compound; space group; system; measured; functional; remark; result
ScTa2Ga4; I4/mmm; -0.75% biaxial strain in the (001) plane; -; r²SCAN+SOC; -; "electronic DOS in a window of about ±0.2 eV centered on the Fermi energy 0.345 states/eV per atom; E_strained − E_unstrained 1.827 meV per atom; direction-averaged in-plane stress σip (positive for tension) -2.287 GPa"
Ti3Mo5; Im-3m; -; -; DFT (PBEsol); -; "electronic DOS in a window of about ±0.2 eV centered on the Fermi energy 1.266 states/eV per atom; Voigt–Reuss–Hill shear modulus 28.48 GPa; modulus of elasticity (Hill average) 81.75 GPa; elastic modulus C11 293.3 GPa; elastic modulus C12 167.5 GPa; elastic modulus C44 15.67 GPa"
monoclinic ordered HgSnSe0.5Te1.5; C2/m, #12; -; -; r2SCAN meta-GGA; -; electronic DOS in a window of about ±0.2 eV centered on the Fermi energy 0.342 states/eV per atom
tetragonal CuAl8; I4/mmm, #139; lattice parameters set to NbAl8 values; -; HSE06 hybrid DFT; -; electronic DOS in a window of about ±0.2 eV centered on the Fermi energy 0.295 states/eV per atom
tetragonal NpAsTe; P4/nmm, #129; +2% axial strain in the [001] direction; -; DFT-LDA; -; "electronic DOS in a window of about ±0.2 eV centered on the Fermi energy 2.939 states/eV per atom; electron spin polarization in an energy window around EF 93.08 %; largest atomic spin magnetic moment 3.540 μ_B"
tetragonal In2GeO; I-42d, #122; -; -; MVS; doubtful: the average over energy may be far from the value at the Fermi level itself, and can even change the other way; electronic DOS in a window of about ±0.2 eV centered on the Fermi energy 0.075 states/eV per atom
tetragonal RuPt6Ni; P4/mmm, #123; -; -; DFT (PBEsol); -; "electronic DOS in a window of about ±0.2 eV centered on the Fermi energy 1.531 states/eV per atom; electron spin polarization in an energy window around EF -9.71 %; largest atomic spin magnetic moment 0.421 μ_B; E_MCA (positive: easy axis, negative: easy plane) 0.069 meV per atom; magneto-crystalline anisotropy energy (MAE) per volume (positive values favour an easy axis) 0.779 MJ/m³; orbital magnetic moment of the most magnetic element 0.009 μ_B"
trigonal NaLa2Se3; P-3m1, #164; -; -; r2SCAN meta-GGA; -; electronic DOS in a window of about ±0.2 eV centered on the Fermi energy 0.315 states/eV per atom
orthorhombic Ta3W3Mo2; Immm, #71; -; -; r²SCAN+D3(BJ)-ATM+SOC; -; electronic DOS in a window of about ±0.2 eV centered on the Fermi energy 0.460 states/eV per atom
LaIr2Zn2; I4/mmm; -; -; HISS; -; electronic DOS in a window of about ±0.2 eV centered on the Fermi energy 0.279 states/eV per atom
monoclinic Au5In; P2/m, #10; -; -; LDA (VWN); -; electronic DOS in a window of about ±0.2 eV centered on the Fermi energy 0.309 states/eV per atom
L10 iron platinum; P4/mmm, #123; P = 4 GPa; FePt (P4/mmm): ordered moment = 2.8 μB (for Fe, by neutron diffraction, on a bulk sample); OFR2; -; "electronic DOS in a window of about ±0.2 eV centered on the Fermi energy 0.590 states/eV per atom; mean carrier speed at the Fermi energy 5.435 10⁵ m/s; electron spin polarization in an energy window around EF -37.55 %; largest atomic spin magnetic moment 2.929 μ_B"
tetragonal ordered Sr0.5Ca0.5RuO3; P4/mmm, #123; -; -; mTASK; -; "electronic DOS in a window of about ±0.2 eV centered on the Fermi energy 0.208 states/eV per atom; electron spin polarization in an energy window around EF -58.97 %; largest atomic spin magnetic moment 1.600 μ_B"
tetragonal Ca2Pt4AgSb3; P-4m2, #115; -; -; MS1; doubtful; electronic DOS in a window of about ±0.2 eV centered on the Fermi energy 0.400 states/eV per atom
L11 PtCu; -; (10-10) biaxial strain, ε∥ = +1.6%, ε⊥ = 0; -; r2SCAN meta-GGA; -; "electronic DOS in a window of about ±0.2 eV centered on the Fermi energy 0.401 states/eV per atom; mean carrier speed at the Fermi energy 7.865 10⁵ m/s; direction-averaged in-plane stress σip (positive for tension) 7.139 GPa"
tetragonal Hf2TiRu; P4/mmm, #123; +0.75% biaxial strain parallel to (001); -; DFT (PBEsol); -; "electronic DOS in a window of about ±0.2 eV centered on the Fermi energy 1.357 states/eV per atom; mean carrier speed at the Fermi energy 2.877 10⁵ m/s; E_strained − E_unstrained 1.035 meV per atom; direction-averaged in-plane stress σip (positive for tension) 1.650 GPa"